Calculated properties

PET-OMat-S (machine-learned potential) gives Ga$_{4}$Ta$_{3}$Zr$_{3}$ in Amm2, #38 a bulk modulus of 136 GPa. PBE+D3(BJ) gives In4Te2SeS in P3m1 a bulk modulus of 27 GPa. GGA-PBEsol predicts that Cu in Fm-3m (remark: doubtful) has a bulk modulus of 176 GPa. In the lab, it shows a bulk modulus of 131 GPa (approximate). SevenNet-0+D3(BJ) (machine-learned potential) predicts that Li2HgGeO4 in C2221 has a bulk modulus of 69 GPa. GFN1-xTB (tight binding) predicts that palladium has a bulk modulus of 149 GPa. Measurements on Pd (Fm-3m) find a bulk modulus of 195 GPa. PET-OMat-S (machine-learned potential) predicts that Sn$_{2}$InAu in P$\bar{3}$m1, #164 has a bulk modulus of 30 GPa. SevenNet-0 (machine-learned potential) predicts that Sc$_{2}$GeSiO$_{7}$ in Cm, #8 has a bulk modulus of 143 GPa. DFT-LDA predicts that magnesium germanium nitride in P3m1, #156 has a bulk modulus of 144 GPa. GGA-PBE predicts that wurtzite beryllium telluride has a bulk modulus of 56 GPa. Measurements on BeTe (zinc blende (B3), F-43m) find a bulk modulus of 66.8 GPa (powder, 300 K). GGA-PBE predicts that YScN$_{2}$ in P4/mmm, #123 (using the ScInN$_{2}$ cell parameters) has a bulk modulus of 231 GPa. PET-OMat-S (machine-learned potential) gives LaSb$_{2}$FeO$_{6}$ in R3, #146 (remark: doubtful: it relaxed to a cell whose proportions differ from the given one's by over 8%) a bulk modulus of 61 GPa. MACE-MPA-0 (machine-learned potential) gives Bi2FeAlO6 in P4/mmm a bulk modulus of 134 GPa.